compound; space group; system; lab value; theory; volume [Å³/atom]
SiSn; P-6m2; at 0.5 GPa; -; GGA-PBEsol; 26.6
Li2GeSSe2; Cmc21; -; -; r²SCAN; 22.7
Al5Ag3; Pmm2; -; -; r²SCAN; 16.4
Si3GeN4; Pm; -; -; r2SCAN+D3(BJ); 12.8
GaInCu2O4; C2/m; -; -; r²SCAN; 12.4
GeSi2C2Sn; I-4m2; -; -; HISS; 15.1
CdAg2GeS2Se2; Fmm2; -; -; r²SCAN; 24.7
V2SrO6; C2/m; at p = 6 GPa; V2SrO6 (Pnma) at ambient pressure: volume 12.49 Å³/atom (diffraction); r2SCAN+D3(BJ); 12.1
SnNa2TeO6; R3; -; SnNa2TeO6 (P21/c): volume 11.35 Å³/atom (diffraction); r²SCAN; 13.0
CaAuNiGe2; I-4m2; -; -; r²SCAN; 18.4
MgO; I4/m; -; MgO (Fm-3m): volume 9.34 Å³/atom (diffraction); LDA; 13.7
SnK2H6; P-3m1; -; -; r2SCAN+D3(BJ); 13.8
AlB2N2P; I-4m2; at p = 5 GPa; -; LDA; 8.9
Ag4Nb; I4/m; -3% (001) biaxial strain; -; GGA-PBEsol; 16.4
W2Ni; I4/mcm; -; -; MS-PBEl; 13.9
Al6SbAs5; Cm; -; -; GGA-PBEsol; 24.6
Zn4Hg2S3Se3; P3m1; uniaxially strained by -2% along [0001]; -; PET-OMAD-S (machine-learned potential); 22.5
Zn4YMg; P6/mmm; -; -; GGA-PBEsol; 17.7
Li2Zn2PSb; R3m; -; -; HSE06; 18.5
AlAgAuY; Imm2; -; -; GGA-PBEsol; 19.1
Na2ZnOTe; P4/mmm; -; -; vdW-DF2; 19.8
B4N2PAs; P3m1; -; -; r2SCAN+SOC; 9.2
SnZnLi2STe3; Cm; -; -; optB88-vdW; 28.8
Ga2CuLaMg; I-4m2; -; -; SOGGA11; 21.5